Simulation summary

Al₂PtCa (Cmcm, #63) by HSE -> average DOS within approximately ±0.2 eV of the Fermi level 0.365 states/eV per atom
CSe2 (Cmce) by rVV10 -> atomic volume 27.8 A^3/atom
In₃AlRh₂Cu₂Fe₄Hf₄ (Fmm2, #42), (001)-plane biaxial strain: -0.5% by CHGNet 0.3.0 (machine-learned potential) -> E_strain 0.246 meV per atom, ⟨σ∥⟩ (tension positive) -0.506 GPa
Bi₂Na₂O₂SSe (P4mm, #99) by SevenNet-l3i5+D3(BJ) (machine-learned potential) -> formation energy -1.04 eV per atom
Cd2HgBeTe4 (Cm) by SCAN+rVV10 -> electron band mass 0.07 m0
MnLaGe (Pmmn, #59), moments aligned in the same direction by HSE -> calculated bandgap 0.00 eV
GeSe₂ (Fdd2, #43) by HSE -> calculated bandgap 2.55 eV [lab value: GeSe2 (amorphous): optical gap = 2.24 eV (298 K, approximate)]
NdY2O4Cl (P4/mmm) by r²SCAN (remark: doubtful: the cell isn't fully relaxed) -> magnetization M 0.38 μB per atom
Ti₃HfC₃Si (R3m, #160), uniaxial [0001] strain of +1% by HSE -> calculated bandgap 0.00 eV
C₁₀H₈N₂ (P2₁/c, #14) by rSCAN (remark: doubtful) -> mh* (harmonic average over directions) 4.745 m0
YbPd3B2 (P6/mmm) by HSE (remark: 4f levels left out) -> calculated bandgap 0.00 eV
Pt₃TeS₃Se₂ (P3m1, #156), (0001)-plane biaxial strain: -1% by r²SCAN+D3(BJ) -> cell parameter a 3.662 Å, cell length c 15.59 Å, ρ_calc 8.872 g/cm3, mean nearest-neighbor separation 2.464 Å, minimum first-shell distance around Pt 2.425 Å, maximum first-shell bond length around platinum 2.601 Å
MnIn₃Ca₂S₈ (R-3m, #166) by SevenNet-l3i5 (machine-learned potential) -> stiffness matrix element C44 8.68 GPa, isotropic Poisson ratio (VRH) 0.424, longitudinal sound speed in the polycrystalline material 4.342 km/s, shear sound speed (polycrystalline) 1.577 km/s, ΘD (elastic) 184.2 K
Ag₂SrBaTe₂F₂ (P4mm, #99) by r²SCAN -> mh* (harmonic average over directions) 0.530 m0
K₄Na₂PBi (P-6m2, #187) by PET-MAD-S 1.6 (machine-learned potential) (remark: without LO-TO splitting) -> maximum zone-center phonon frequency (no LO-TO splitting) 176 cm^-1
B2 TiPd (Pm-3m), at 2.5 GPa by MACE-MPA-0 (machine-learned potential) -> atomic volume 15.8 A^3/atom [lab value: TiPd (Pm-3m) at ambient pressure: volume = 16.08 Å³/atom (diffraction)]